r2SCAN+rVV10 gives an Au_Ni center (6-fold site) in Mo3Ni2O8 (P6_3mc, no. 186) (1 of 4 replaced) (remark: doubtful: the moment doesn't fit the electron count, so bands are partly filled on this k-mesh) a theoretical largest E_g near the Fermi energy of 0.270 eV and a theoretical occupied-unoccupied gap of 0.000 eV. In the lab, undoped Mo3Ni2O8 (polar hexagonal A2Mo3O8 (kamiokite type), P63mc) shows a band gap of 1.7 eV (single crystal, optical transmittance).
hybrid DFT (HSE06) predicts that a neutral Sb_Al center in BiAl2SbO8 (Cmmm, no. 65) (24 atoms per supercell) (remark: doubtful) has a theoretical largest E_g near the Fermi energy of 1.054 eV.
HISS predicts that Cd6Mg2S3Se5 (Cm, no. 8) has a theoretical largest E_g near the Fermi energy of 2.371 eV and a theoretical occupied-unoccupied gap of 2.371 eV.
DFT (r2SCAN) predicts that a neutral v_P center in Fr2GeP2 (Ibam, no. 72) (30 atoms per supercell) has a theoretical largest E_g near the Fermi energy of 0.550 eV and a theoretical occupied-unoccupied gap of 0.550 eV.